Simulation summary

revPBE gives fluorite-type magnesium difluoride (remark: without LO-TO splitting) a highest phonon wavenumber at q = 0 (without LO–TO splitting) of 372 1/cm. In the lab, MgF2 (P42/mnm) shows a highest zone-centre phonon of 515 cm⁻¹ (polarized Raman scattering at room temperature). SevenNet-0+D3(BJ) (machine-learned potential) gives Ga2TeSe in No. 160 (under biaxial strain of -2% in the (0001) plane) (remark: without LO-TO splitting) a highest phonon wavenumber at q = 0 (without LO–TO splitting) of 284 1/cm. PET-OMAD-S (machine-learned potential) predicts that HfSnSe4 in No. 74 (in the unit cell of HfSnS4) (remark: without LO-TO splitting) has a highest phonon wavenumber at q = 0 (without LO–TO splitting) of 241 1/cm. PET-OMat-S (machine-learned potential) gives AuSbSn2 in No. 164 (remark: without LO-TO splitting) a highest phonon wavenumber at q = 0 (without LO–TO splitting) of 107 1/cm. DFT (PBEsol) gives cubic calcium titanium trioxide in No. 221 (remark: without LO-TO splitting) a highest phonon wavenumber at q = 0 (without LO–TO splitting) of 586 1/cm. PET-OMat-S (machine-learned potential) gives TiTaCo6 in P4/mmm (remark: without LO-TO splitting) a highest phonon wavenumber at q = 0 (without LO–TO splitting) of 272 1/cm. DFT (PBE) predicts that AlInPSb in No. 25 (remark: without LO-TO splitting) has a highest phonon wavenumber at q = 0 (without LO–TO splitting) of 346 1/cm. optB88-vdW gives LiRh2As in Fm-3m (remark: without LO-TO splitting) a highest phonon wavenumber at q = 0 (without LO–TO splitting) of 415 1/cm.